First-principles data

When a sheet of WMoTe4 [Cm] (1 layer) is calculated with r2SCAN+rVV10, the electron affinity (EA) is 3.82 eV.

When a sheet of SnHfO3 [R-3] (2 layers) is calculated with r2SCAN+rVV10, the electron affinity (EA) is 2.53 eV.

When the (110) surface of Sc2AlN3 [I4/mmm] (8.8 Å film) is calculated with LDA, the electron affinity (EA) is 3.33 eV.

We ran r2SCAN on a (010)-oriented Cd₃SSe₂ surface [Cmc2₁] (t_film = 7.4 Å) and found that its electron affinity (EA) is 4.21 eV.

We ran LDA on an isolated sheet of O₂PbSn [P4mm] (1L) (remark: doubtful) and found that its electron affinity (EA) is 3.37 eV.

We ran WC on a (010)-oriented As₂In₃P surface [Imm2] (t_film = 6.3 Å) and found that its electron affinity (EA) is 4.51 eV.

When a (100)-oriented ordered In₀.₂Al₀.₈Sb surface [Imm2] (t_film = 6.7 Å) is calculated with vdW-DF-cx, the electron affinity (EA) is 4.61 eV.

When an isolated sheet of 2H-tungsten(IV) sulfide (1L) is calculated with LDA, the electron affinity (EA) is 3.95 eV. As measured, WS2 (R3m) has an electron affinity of 3.62 eV (film, 1 layer, inverse photoemission with UPS).

We ran PBEsol on a (010)-oriented titanium orthosilicate surface [Cmmm] (t_film = 12.6 Å) and found that its electron affinity (EA) is 6.61 eV.

We ran PBEsol on a (010)-oriented Ga₂InPSb₂ surface [Imm2] (t_film = 4.3 Å) and found that its electron affinity (EA) is 4.28 eV.

We ran revPBE+D3(BJ) on a sheet of BiSbTeSe2 (remark: doubtful) and found that its electron affinity (EA) is 4.97 eV.

We ran PBE on a (112̄0)-oriented lithium aluminum disulfide surface [P3m1] (t_film = 9.4 Å) and found that its electron affinity (EA) is 3.82 eV.

We ran PBE on a (110)-oriented ordered Sc₀.₅Al₀.₅N surface [P4/mmm] (t_film = 10.7 Å) and found that its electron affinity (EA) is 2.37 eV.

When a (112̄0)-oriented CuPt-ordered In₀.₅Ga₀.₅P surface (t_film = 6.0 Å) is calculated with rSCAN, the electron affinity (EA) is 4.78 eV.

When a (010)-oriented Mg₂O₃Zn surface [Immm] (t_film = 8.5 Å) is calculated with PBEsol+D3(BJ), the electron affinity (EA) is 2.38 eV.

We ran PBE+D4 on a (100)-oriented As₂GaIn₂N surface [Imm2] (t_film = 3.8 Å) and found that its electron affinity (EA) is 3.75 eV.

We ran MS2 on a (001)-oriented CaC2-type barium dioxide surface (t_film = 13.8 Å) and found that its electron affinity (EA) is 1.81 eV.

We ran LDA on a sheet of SnBeS2 [Cm] (3 layers) (remark: doubtful) and found that its electron affinity (EA) is 4.87 eV.

When a (100)-oriented ordered In₀.₄Al₀.₆As surface [Imm2] (t_film = 8.3 Å) is calculated with PBEsol, the electron affinity (EA) is 4.14 eV.

We ran LDA on the (10-10) surface of PbCdTe2 [R-3m] (7.8 Å film) and found that its electron affinity (EA) is 4.43 eV.

We ran HSE06@PBE on a (0001) surface slab of aluminum(III) oxide (slab thickness of about 13 Å) and found that its electron affinity (EA) is 1.33 eV.

We ran rev-vdW-DF2 on a (100)-oriented ordered Ge₀.₅Si₀.₅O₂ surface [Pmn2₁] (t_film = 8.4 Å) and found that its electron affinity (EA) is 5.96 eV.

We ran PBE0@PBE on a (100)-oriented cristobalite-type aluminium orthophosphate surface [I4̄] (t_film = 7.6 Å) and found that its electron affinity (EA) is 3.91 eV.

We ran RPBE on a (100)-oriented Al₃As₂P surface [I4̄m2] (t_film = 7.9 Å) and found that its electron affinity (EA) is 4.04 eV.